Simulation summary

Experiment gives SnSSe (alloy, P-3m1) a band gap of 1.59 eV (nanostructure, diffuse reflectance).
Task: estimate the optB88-vdW result for a sheet of SnSSe (P2/m) (2 layers).
Answer: calculated E<sub>gap</sub> 0.74 eV

Q: What does HSE06 give for Sb<sub>2</sub>S<sub>2</sub>Te (C2/m)?
A: The calculated E<sub>gap</sub> is 1.10 eV.

Task: estimate the HSE06@PBE result for BiSbSTe<sub>2</sub> (Cm).
Answer: calculated E<sub>gap</sub> 0.45 eV

Task: estimate the LDA result for the ZrHf<sub>3</sub>O<sub>8</sub> (010) surface (Cmmm) (3.5 Å film).
Answer: calculated E<sub>gap</sub> 0.00 eV

Q: What does PBE give for Mg6SiGe2 (Immm)?
A: The calculated E<sub>gap</sub> is 0.17 eV.

Experiment gives Al0.5In0.5N (alloy, wurtzite, P63mc) an optical gap of 2.56 eV (film, sputtered on sapphire, degenerate n-type 10^20-10^21 cm-3, Burstein-Moss shifted).
Q: What does RPBE give for AlInN<sub>2</sub> (P3m1)?
A: The calculated E<sub>gap</sub> is 0.90 eV.

Task: estimate the WC result for the Cd<sub>2</sub>HgS<sub>2</sub>Se (11-20) surface (P3m1) (6.4 Å film).
Answer: calculated E<sub>gap</sub> 1.29 eV

Task: estimate the HSE06@PBE result for ZnSnAsP (Cc).
Answer: calculated E<sub>gap</sub> 1.02 eV

Task: estimate the LDA result for a sheet of matlockite-type PbFBr (2 layers).
Answer: calculated E<sub>gap</sub> 2.58 eV

Task: estimate the PBE result for Y<sub>2</sub>O<sub>2</sub>Te (I4/mmm).
Answer: calculated E<sub>gap</sub> 1.06 eV

Q: What does BLYP give for SnSi<sub>3</sub>O<sub>8</sub> (C2)?
A: The calculated E<sub>gap</sub> is 3.64 eV.

Q: What does PBE give for a (0001) film of TaSi<sub>2</sub> (about 11 Å thick)?
A: The calculated E<sub>gap</sub> is 0.00 eV.

Q: What does HSE03 give for the BeZn<sub>3</sub>S<sub>3</sub>Se (11-20) surface (P3m1) (9.4 Å film)?
A: The calculated E<sub>gap</sub> is 3.44 eV.

Task: estimate the GLLB-SC result for the (010) surface of Ge5Si (Imm2) (6.1 Å film, hydrogen-capped).
Answer: calculated E<sub>gap</sub> 2.11 eV

Q: What does HSE06 give for a sheet of Sn<sub>2</sub>SeS<sub>3</sub>?
A: The calculated E<sub>gap</sub> is 1.97 eV.

Q: What does HSE06@PBE give for a sheet of WMo<sub>3</sub>O<sub>12</sub> (Cm) (1 layer)?
A: The calculated E<sub>gap</sub> is 2.76 eV.

Q: What does r²SCAN give for a (11-20) film of MgZnSe<sub>2</sub> (about 10 Å thick)?
A: The calculated E<sub>gap</sub> is 2.89 eV.

In experiments on CdSe (P63mc), the band gap is 1.74 eV (α, 298 K).
Q: What does HSEsol give for wurtzite CdSe (P6<sub>3</sub>mc)?
A: The calculated E<sub>gap</sub> is 1.48 eV.

As measured, MgGeO3 (Pbca) has an optical gap of 5.68 eV (polycrystal, 295 K, diffuse reflectance).
Task: estimate the HSE06 result for ilmenite-type MgGeO<sub>3</sub> (R-3).
Answer: calculated E<sub>gap</sub> 6.13 eV

Task: estimate the HSE06@PBE result for the (001) surface of ZnWO4 (P2/c) (10.0 Å film).
Answer: calculated E<sub>gap</sub> 5.11 eV

Task: estimate the r²SCAN result for the L11 NiCu (11-20) surface (R-3m) (4.9 Å film).
Answer: calculated E<sub>gap</sub> 0.00 eV

Task: estimate the PBE+SOC result for W7Ta (P-4m2).
Answer: calculated E<sub>gap</sub> 0.00 eV

Task: estimate the RPBE result for Zn<sub>6</sub>TeS<sub>2</sub>Se<sub>3</sub> (C2).
Answer: calculated E<sub>gap</sub> 1.56 eV

Task: estimate the PBEsol+D3 result for the GaAl<sub>4</sub>P<sub>5</sub> (11-20) surface (R3m) (7.7 Å film).
Answer: calculated E<sub>gap</sub> 1.23 eV